{"compound": "MgZnO2", "space_group": "P-4m2", "method": "RPBE", "mean atomic volume [Å³/atom]": 12.6}
{"compound": "cubic ZnSe", "method": "SCAN", "mean atomic volume [Å³/atom]": 22.5, "lab value": "volume = 22.76 Å³/atom (diffraction)"}
{"compound": "BaAg2S2", "space_group": "P-3m1", "method": "DFT-PBEsol", "mean atomic volume [Å³/atom]": 22.8, "lab value": "volume = 23.97 Å³/atom (diffraction)"}
{"compound": "In2Sb2Se3Te3", "space_group": "Imm2", "method": "DFT (LDA)", "mean atomic volume [Å³/atom]": 27.1}